Simulation summary

AgAlTe2 (silver aluminum ditelluride) in I-42d, tetragonal (using the r2SCAN-rVV10 relaxed structure) was studied in G₀W₀@r2SCAN, where its calculated least direct gap equals 2.34 eV. Experimentally, it has a band gap of 2.27 eV (chalcopyrite, direct).

Within r2SCAN0, Gd2CuO4 (gadolinium copper oxide) in I4/mmm, tetragonal is found to have a calculated band gap of 4.05 eV. As measured, it has a band gap of 1.41 eV (powder, diffuse reflectance).

Within HSE06+D3, 6H-perovskite Ba3MgSb2O9 is found to have an energy of formation of -2.49 eV/atom.

wolframite indium orthoniobate was studied in rVV10, where its energy of formation equals -2.43 eV/atom.

Cs2CrO4 in Pnma was studied in r2SCAN+rVV10, where its energy of formation equals -2.21 eV/atom. Experimentally, it has a formation enthalpy of -341.45 kcal/mol (298.15 K, solution calorimetry).

Within revPBE, Reuss's bound, as under hydrostatic pressure, monazite cerous phosphate is found to have a bulk modulus of 86 GPa. As measured, CePO4 (P21/c) has a bulk modulus of 121 GPa (polycrystal).

vacancy-ordered double perovskite Cs2TeBr6 in Fm-3m was studied in vdW-DF3-opt2, where its volume equals 35.3 Å³/atom. Measurements on it find a volume of 35.71 Å³/atom (diffraction).

Hf3Si2 in P4/mbm, tetragonal was studied in OFR2, where its volume equals 17.7 Å³/atom.

Within HSE06+D3, scheelite-type lead molybdenum oxide (remark: D3 may have made this false) is found to have an isotropic shear modulus of 27.5 GPa, an isotropic Young's modulus of 73.5 GPa, an isotropic Poisson's ratio of 0.335, an elastic constant C11 of 114 GPa, an elastic constant C12 of 70.5 GPa and an elastic constant C13 of 51.9 GPa. In experiments on it, the shear modulus is 24 GPa, the Young's modulus is 66 GPa, the Poisson's ratio is 0.342 (298 K, Hill average from single-crystal elastic constants, ultrasonic pulse), the C11 is 109 GPa (wulfenite, 298 K), the C12 is 68.3 GPa (experiment of Coquin 1971) and the C13 is 52.8 GPa (single crystal).

monoclinic perovskite bismuth manganese trioxide in C2/c, monoclinic was studied in vdW-DF2, where its volume equals 13.4 Å³/atom.

Within optB86b-vdW, ThSi2-type barium digermanide is found to have a lattice constant a of 4.754 Å and a lattice constant c of 14.763 Å. Experimentally, BaGe2 (I41/amd) has a = 4.769, c = 14.737 Å.

PtHg2 in P4/mmm, tetragonal was studied in optB88-vdW, where its volume equals 23.0 Å³/atom. In experiments on PtHg2 (P4/mmm), the volume is 21.33 Å³/atom (diffraction).

skutterudite rhodium triarsenide was studied in AM05, where its energy of formation equals -0.46 eV/atom.

K3Nb2AsSe11 in Cc, monoclinic was studied in BLYP (remark: it relaxed far from the starting structure), where its energy of formation equals -0.76 eV/atom.

Pb3Bi(PO4)3 in Cc was studied in r2SCAN, corrected for spin-orbit coupling, where its energy of formation equals -1.99 eV/atom.

Within r2SCAN+rVV10 with independent particles and HSE06's gap, where absorption reaches 1 per μm, trigonal Te in P3121 (on the r2SCAN+rVV10 structure) is found to have a calculated optical gap of 0.68 eV. In the lab, Te (P3121) shows a band gap of 0.33 eV (298 K).

2H-WSe2 in P63/mmc (on the r2SCAN+rVV10 structure) was studied in CAM-B3LYP, where its calculated band gap equals 3.86 eV. Measurements on it find a band gap of 1.2 eV (indirect).

Within PBE0, baghdadite (Ca3ZrSi2O9) is found to have a volume of 13.1 Å³/atom. Experimentally, it has a volume of 13.05 Å³/atom (diffraction).

CePt2 in Fd-3m was studied in MACE-MPA-0 (a learned potential that was trained on PBE), at its own relaxed structure and not DFT's, where its volume equals 19.5 Å³/atom.

Within optB88-vdW, Sb2O5 in C2/c is found to have an energy of formation of -1.37 eV/atom. Experimentally, it has a formation enthalpy of -232 kcal/mol (298 K).

millerite (nickel sulphide) was studied in r²SCAN, where its cohesive energy equals 4.24 eV per atom. Experiment gives it a cohesive energy of 4.12 eV per atom (millerite).

dolomite calcium magnesium dicarbonate in R-3, rhombohedral was studied in HSE06+D3, where its volume equals 10.5 Å³/atom. Experimentally, CaMg(CO3)2 (R-3) has a volume of 10.67 Å³/atom (diffraction).

Within BEEF-vdW, K in Im-3m is found to have a lattice constant a of 5.313 Å. Experimentally, it has a = 5.225 Å.

Within PBEsol, Li2Mo2O5(SeO3)2 in Pmn21 is found to have a volume of 13.0 Å³/atom.

wolframite-type magnesium wolframate in P2/c, monoclinic was studied in r²SCAN, where its energy of formation equals -2.65 eV/atom. When MgWO4 (P2/c) is measured, the formation enthalpy is -1515.9 kJ/mol (monoclinic, 298.15 K).

rock-salt KBr in Fm-3m (on the r2SCAN+rVV10 structure) was studied in PBE0, where its calculated least direct gap equals 6.40 eV. In the lab, KBr (Fm-3m) shows an optical gap of 6.7 eV (lowest absorption peak).

layered perovskite strontium pyroniobate in Cmc21, orthorhombic was studied in r2SCAN0, where its electronic permittivity equals 3.89.

transjordanite (dinickel phosphide) was studied in optB86b-vdW, where its energy of formation equals -0.49 eV/atom. As measured, it has a formation enthalpy of -44 kcal/mol (298 K).

Within revPBE+D3, nine-layer rhombohedral barium ruthenium trioxide (remark: the same as without the splitting, since it is a metal in revPBE+D3) is found to have a highest phonon at Γ with LO-TO splitting of 624 cm⁻¹.

Within rev-vdW-DF2, nantokite (copper monochloride) is found to have a lattice constant a of 5.379 Å. As measured, it has a = 5.406 Å (γ, cubic, 298 K).

Within rVV10, Cs2AgF4 in Cmce, orthorhombic is found to have an energy of formation of -2.26 eV/atom.

zircon-type lutetium(III) phosphate in I41/amd, tetragonal was studied in r2SCAN+D3, where its isotropic shear modulus equals 76.8 GPa, its isotropic Young's modulus equals 200 GPa, its isotropic Poisson's ratio equals 0.301, its elastic constant C11 equals 316 GPa, its elastic constant C12 equals 34.0 GPa and its elastic constant C13 equals 109 GPa. When LuPO4 (I41/amd) is measured, the shear modulus is 73.3 GPa (Hill average of elastic constants measured by Brillouin scattering), the Young's modulus is 192.1 GPa (Hill average of elastic constants measured by Brillouin scattering), the Poisson's ratio is 0.31 (Hill average of elastic constants measured by Brillouin scattering), the C11 is 320 GPa (Brillouin scattering), the C12 is 36 GPa (Brillouin scattering) and the C13 is 115 GPa (Brillouin scattering).